formula & symmetry & case & measured & theory & volume [Å³/atom] \\
\hline
BaHfAl & Pmmn & - & - & DFT (PBEsol) & 31.6 \\
Ni3Ga3Sn4 & Im-3m & - & - & r2SCAN meta-GGA & 18.1 \\
La2Mg2Te5 & P42/nmc & - & - & r²SCAN+rVV10 & 34.7 \\
TlGeSe3 & Cc & - & - & r2SCAN meta-GGA & 30.2 \\
FeO(OH) & Cm, no. 8 & - & FeO(OH) (Cmc21): volume 9.31 Å³/atom (diffraction) & r²SCAN+U+rVV10 & 10.1 \\
BaRh$_2$Ge$_2$As$_4$ & P2/m, no. 10 & spin-restricted & - & r2SCAN meta-GGA & 21.7 \\
TlVF$_3$ & P6$_3$mc, no. 186 & - & - & r2SCAN meta-GGA & 16.8 \\
FeTa$_3$O$_6$F$_6$ & R3m, no. 160 & - & - & r²SCAN+U+rVV10 & 18.4 \\
SrZnO & Pbcm, no. 57 & - & - & r2SCAN meta-GGA & 16.5 \\
Ca$_2$GaSnN$_3$ & P$\bar{1}$, no. 2 & - & - & r2SCAN meta-GGA & 14.8 \\
NbWS$_5$ & Pm, no. 6 & - & - & r²SCAN+rVV10 & 20.1 \\
TaRe2C & I4/mmm & - & - & r2SCAN meta-GGA & 13.2 \\
Ag3W2O8 & C2/m & - & - & HSE06 hybrid DFT & 16.4 \\
Zr$_{10}$RhSnSb$_4$ & I422, no. 97 & - & - & r2SCAN meta-GGA & 21.8 \\
Pt$_2$MnAl & I4/mmm, no. 139 & - & - & r2SCAN meta-GGA & 14.7 \\
ZnInGeN$_3$ & P2$_1$, no. 4 & - & - & r2SCAN meta-GGA & 12.7 \\
SbO$_2$F & C2/c, no. 15 & - & - & r2SCAN meta-GGA & 12.6 \\
Ti$_2$MoCr & P4/nmm, no. 129 & - & - & r2SCAN meta-GGA & 15.8 \\
PtP$_2$ & R$\bar{3}$m, no. 166 & - & PtP2 (Pa-3): volume 15.40 Å³/atom (diffraction) & r²SCAN+rVV10 & 17.2 \\
Cu$_{20}$Fe$_2$O$_{13}$ & C2, no. 5 & - & - & r²SCAN+U & 13.3 \\
La3ScGe3 & Pnma & - & - & r2SCAN meta-GGA & 26.4 \\
VNi$_3$P$_3$ & Cmcm, no. 63 & - & - & r²SCAN+rVV10 & 12.2 \\
BaCr$_2$SnS$_5$ & P$\bar{1}$, no. 2 & - & - & r2SCAN meta-GGA & 24.6 \\
HBO$_2$ & P2$_1$2$_1$2$_1$, no. 19 & - & HBO2 (P21/c): volume 8.87 Å³/atom (diffraction) & r²SCAN+rVV10 & 6.7 \\
AgBi$_2$GaO$_5$ & Pc, no. 7 & - & - & r²SCAN+rVV10 & 14.9 \\
Zr$_3$O & R$\bar{3}$m, no. 166 & - & Zr3O (R-3c): volume 17.83 Å³/atom (diffraction) & r2SCAN meta-GGA & 18.1 \\
Ag$_4$MoO$_4$ & P2$_1$/c, no. 14 & spin-restricted & - & r2SCAN meta-GGA & 14.5 \\
Ra$_2$ZrO$_4$ & P2$_1$/c, no. 14 & - & - & HSE06 hybrid DFT & 20.7 \\
Na4CuNi2MnF12 & Cc & - & - & r2SCAN meta-GGA & 11.9 \\
SrMg$_3$In & P6$_3$/mmc, no. 194 & - & - & r2SCAN meta-GGA & 31.1 \\
ScIn$_2$N$_3$ & Cm, no. 8 & - & - & r2SCAN meta-GGA & 14.1 \\
NiAsO$_3$ & R$\bar{3}$, no. 148 & - & - & r²SCAN+U & 10.4 \\